Computed values

Compound	Symmetry	Case	Theory	Remark	Result	experimental value
TiHf2N2	No. 166	strained +2.25% in shear between [0001] and [1-100]	r2SCAN+SOC	doubtful: the average over energy may be far from the value at the Fermi level itself, and can even change the other way	near-Fermi-level density of states (DOS, window half-width ≈ 0.2 eV) 0.397 states/eV per atom	-
ordered InP0.25As0.75	No. 156	-	PBEsol	-	enthalpy of formation -0.19 eV/atom	-
PbAu	No. 11	-	PET-OMat-S (machine-learned potential)	-	enthalpy of formation -0.12 eV/atom	-
gold diantimonide (AuSb2)	No. 58	-	PET-OMAD-S (machine-learned potential)	-	mean atomic volume 25.8 Å³ per atom	AuSb2 (Fm-3m): volume 24.57 Å³/atom (diffraction)
AlTi3Ru2	No. 38	-	r2SCAN	-	average distance between Ti and its 14 nearest neighbours 2.885 Å	-
Pb5SSe4	C2/m	-	r2SCAN+rVV10	doubtful	CBM effective mass 0.15 m_e	-
LaTaSi	P4/nmm	-	mBEEF	-	mean atomic volume 22.5 Å³ per atom	-
Eu2Mg4AgAu	Amm2	-	PBEsol+U	-	near-Fermi-level density of states (DOS, window half-width ≈ 0.4 eV) 0.533 states/eV per atom; near-E_F spin polarization 4.54 %; maximum atom-resolved spin moment 6.770 μ_B	-
Ga2BaH2	No. 164	-	HSE06	-	calculated band gap 0.00 eV	-
chalcopyrite magnesium silicon arsenide	-	-	r2SCAN	-	cell parameter a 5.911 Å; cell length c 10.70 Å; theoretical density 3.593 g/cm³; mean nearest-neighbor separation 2.424 Å; average distance between Mg and its 4 nearest neighbours 2.614 Å	a = 5.908, c = 10.6 Å
γ-TeO2	P212121	-3.6% uniaxial strain along [100], other dimensions held	MS0	-	strain energy E_s 4.306 meV per atom; stress along the uniaxial loading direction (positive for tension) -2.019 GPa	-
InRuSr2O6	No. 225	-	r2SCAN	not the ground state	mean atomic volume 13.2 Å³ per atom	-